First-principles data

- CuSn3Sr [I4mm]: PBEsol resistivity times mean free path, ρλ (in the basal plane) 14.04 10⁻¹⁶ Ω m², resistivity times mean free path, ρλ (along c) 56.13 10⁻¹⁶ Ω m², Poisson's ratio (Hill average) 0.351, longitudinal speed of sound in a polycrystal 3.499 km/s, transverse speed of sound in a polycrystal 1.675 km/s, elastic Debye temperature 191.2 K
- Ag2CdPbS4 [I-42m]: PET-MAD-S 1.6+D3(BJ) (machine-learned potential) (remark: without LO-TO splitting) top optical phonon 289 cm-1
- AgMo2Rh [Pmmm]: HSE06 volume 15 Å³/atom
- BiLuO3 [R-3]: rev-vdW-DF2 calculated band gap 2.5 eV
- ZrMg2Ga [I4/mmm]: PET-OMAD-S (machine-learned potential) lowest optical phonon at the zone centre (negative if imaginary) 66.00 cm⁻¹
- Cu3Mg2Ni [R-3m]: LDA (VWN) density of states within about 0.2 eV of the Fermi level 0.351 states/eV per atom
- N [P-1], at 2 GPa: HSE06+D3 calculated smallest direct gap 9.045 eV; vs experiment: N2 (Pa-3): optical gap = 8.5 eV (film, 6 K, VUV absorption)
- ordered Sr0.5Ca0.5Si2 [P-3m1]: r2SCAN-L energy of formation -0.4 eV/atom
- tetragonal OPd [P42/mmc], +3% uniaxial strain along [001], other dimensions held: PBEsol energy relative to the unstrained cell 11.06 meV/atom, uniaxial stress, positive in tension 9.593 GPa
- Sc2AlN3 [I4/mmm], at 3 GPa: HSE06 (remark: without LO-TO splitting) top optical phonon 759 cm-1
- Mo2TaVW4 [P-4m2]: r2SCAN density 15.31 g/cm³, mean distance to the nearest neighbour 2.724 Å, lattice constant a 4.465 Å, lattice constant c 6.308 Å, mean distance from the V site to its 8 nearest neighbours 2.716 Å
- ordered PbSnS0.5Se1.5 [Pmm2]: r2SCAN lattice constant a 4.253 Å, lattice constant b 6.083 Å, lattice constant c 8.653 Å, density 6.830 g/cm³, mean distance to the nearest neighbour 2.912 Å, shortest distance from Se to its first shell of neighbours 2.924 Å
- Au2Ge2Y [I4/mmm]: PBEsol volume 19 Å³/atom
- Sr2Au3Si [Pmm2]: r2SCAN energy of formation -0.7 eV/atom
- BaSrZnN2 [I4mm]: PBEsol hole mass (harmonic mean over directions) 0.674 m_e, shear modulus (Hill average) 28.81 GPa, Young's modulus (Hill average) 75.15 GPa, elastic constant C11 102.2 GPa, elastic constant C12 30.97 GPa
- FH2Na3 [P-3m1]: TASK (remark: doubtful) hole mass (harmonic mean over directions) 3.070 m_e